Calculated properties

## YInSi2O7 (C2), -1% uniaxial strain along [001]
DFT (PBE) results
lattice constant a: 6.837 Å
lattice constant b: 8.920 Å
lattice constant c: 4.715 Å
density: 4.387 g/cm³
mean distance to the nearest neighbour: 1.746 Å
shortest distance from In to its first shell of neighbours: 2.183 Å

## GaB5As6 (Pmm2), -1% uniaxial strain along [001]
r2SCAN meta-GGA results
lattice constant a: 3.479 Å
lattice constant b: 10.53 Å
lattice constant c: 4.894 Å
density: 5.309 g/cm³
mean distance to the nearest neighbour: 2.101 Å
shortest distance from As to its first shell of neighbours: 2.053 Å

## Ta4MoC5 (R-3m), -1.5% biaxial strain in the (10-10) plane
DFT (PBEsol) results
lattice constant a: 3.139 Å
lattice constant c: 37.61 Å
density: 13.83 g/cm³
mean distance to the nearest neighbour: 2.185 Å
shortest distance from Ta to its first shell of neighbours: 2.184 Å
longest distance from Ta to its first shell of neighbours: 2.222 Å

## Ti2P2As3I3 (Cm), -3% uniaxial strain along [010]
PBE+D3(BJ) results
lattice constant a: 6.934 Å
lattice constant b: 10.77 Å
lattice constant c: 6.820 Å
density: 5.272 g/cm³
mean distance to the nearest neighbour: 2.438 Å
shortest distance from As to its first shell of neighbours: 2.247 Å

## ordered Sn0.5Si0.5O2 (P2_1/c), at 4 GPa
DFT (PBEsol) results
lattice constant a: 5.239 Å
lattice constant b: 4.527 Å
lattice constant c: 5.248 Å
density: 6.030 g/cm³
mean distance to the nearest neighbour: 1.814 Å
shortest distance from Sn to its first shell of neighbours: 2.010 Å

## TiTaSi2 (P-6m2), -1.2% biaxial strain in the (010) plane
DFT (PBEsol) results
lattice constant a: 2.893 Å
lattice constant c: 8.166 Å
density: 7.849 g/cm³
mean distance to the nearest neighbour: 2.633 Å
shortest distance from Ta to its first shell of neighbours: 2.675 Å
longest distance from Ta to its first shell of neighbours: 2.976 Å

## NbW3S7Se (Cm), -1% uniaxial strain along [100]
PBE+D3(BJ) results
lattice constant a: 24.54 Å
lattice constant b: 3.209 Å
lattice constant c: 5.559 Å
density: 7.371 g/cm³
mean distance to the nearest neighbour: 2.421 Å
shortest distance from W to its first shell of neighbours: 2.403 Å

## ZrTi3Si3Ge (Pm), -2.25% biaxial strain in the (001) plane
DFT (PBE) results
lattice constant a: 5.014 Å
lattice constant b: 3.632 Å
lattice constant c: 6.860 Å
density: 5.207 g/cm³
mean distance to the nearest neighbour: 2.508 Å
shortest distance from Ge to its first shell of neighbours: 2.482 Å

## CsRbMnCl4 (I4mm), spins ferromagnetic
DFT (PBE) results
lattice constant a: 5.158 Å
lattice constant c: 16.73 Å
density: 3.099 g/cm³
mean distance to the nearest neighbour: 2.799 Å

## KNb4O5F (P4/mmm)
r2SCAN meta-GGA results
lattice constant a: 4.161 Å
lattice constant c: 8.374 Å
density: 5.838 g/cm³
mean distance to the nearest neighbour: 2.171 Å
lab value: a = 4.155, c = 8.377 Å (X-ray diffraction)

## HfPt6Si6 (P6/mmm)
DFT (PBEsol) results
lattice constant a: 5.458 Å
lattice constant c: 7.720 Å
density: 12.65 g/cm³
mean distance to the nearest neighbour: 2.492 Å
shortest distance from Hf to its first shell of neighbours: 2.649 Å
longest distance from Hf to its first shell of neighbours: 2.649 Å

## Ge2Y2Te5 (P-3m1), -1.5% biaxial strain in the (0001) plane
rev-vdW-DF2 results
lattice constant a: 4.231 Å
lattice constant c: 17.60 Å
density: 5.849 g/cm³
mean distance to the nearest neighbour: 2.974 Å
shortest distance from Ge to its first shell of neighbours: 2.978 Å
longest distance from Ge to its first shell of neighbours: 3.004 Å